crystal & space group & system & method & remark & result & expt. \\
\hline
tetragonal WS$_{3}$ (tungsten trisulfide) & P4/nmm & under 4 GPa pressure & PET-OMat-S (machine-learned potential) & - & enthalpy relative to the P6/mmm structure -14.99 meV/atom & - \\
trigonal Ag$_{3}$Bi$_{2}$SbS$_{6}$ & P$\bar{3}$m1 & - & PBE & - & lattice constant a 4.020 Å; lattice constant c 19.04 Å; density 6.579 g/cm³; mean distance to the nearest neighbour 2.799 Å & - \\
rhombohedral Ru$_{4}$GeSi$_{3}$ & R3 & uniaxial strain ε = -1.5% along [0001] & revPBE & - & computed smallest direct gap 0.285 eV & - \\
orthorhombic CsAlHf$_{2}$S$_{5}$O & Amm2 & - & PBE & - & volume 23.7 Å³/atom & - \\
orthorhombic NaLiC$_{2}$ & Imm2 & +3% biaxial (010) strain at constant perpendicular cell length & PBE & without LO-TO splitting & highest zone-center phonon 1867 cm-1 & - \\
trigonal Ga$_{2}$AlN$_{3}$ & P3m1 & - & PBE & - & lattice constant a 3.188 Å; lattice constant c 15.52 Å; density 5.067 g/cm³; mean distance to the nearest neighbour 1.936 Å; shortest distance from Ga to its first shell of neighbours 1.953 Å; longest distance from Ga to its first shell of neighbours 1.985 Å & - \\
BaMnAu2 & P4/mmm & - & PBE & - & magnetic moment 1.05 μB/atom & - \\
theta-alumina & - & uniaxial strain ε = +1% along [001] & HSE06@PBE & - & computed smallest direct gap 6.779 eV & unstrained Al2O3 (R-3c): band gap 8.8 eV \\